[PET-OMat-S (machine-learned potential)] InAlAsSb (Pmm2): V/N = 29.7 Å³ per atom
[PET-OMat-S+D3(BJ) (machine-learned potential)] Y₂Zr₂O₇ pyrochlore, (001) in-plane biaxial strain of -0.8%: V/N = 13.0 Å³ per atom
[DFT-PBE] Au3Ag2In2Sn2 (Imm2), -2.25% biaxial strain in the (100) plane: V/N = 23.4 Å³ per atom
[DFT-PBEsol] Sr₂RuTaO₆ (P4/mmm), (001) in-plane biaxial strain of +0.8%: V/N = 12.7 Å³ per atom
[DFT-PBEsol] AuCrS2 (R-3m): V/N = 18.3 Å³ per atom; vs observed: AuCrS2 (R3m): volume 18.78 Å³/atom (diffraction)
[DFT-PBE] Sr2MgWO6 (Fm-3m), at 2 GPa: V/N = 12.6 Å³ per atom
[WC] ZrTi₅ (P6̄m2): V/N = 17.7 Å³ per atom
[DFT-r2SCAN] ScGa₄Al₃N₈ (Pm), -1% [100] uniaxial strain: V/N = 11.4 Å³ per atom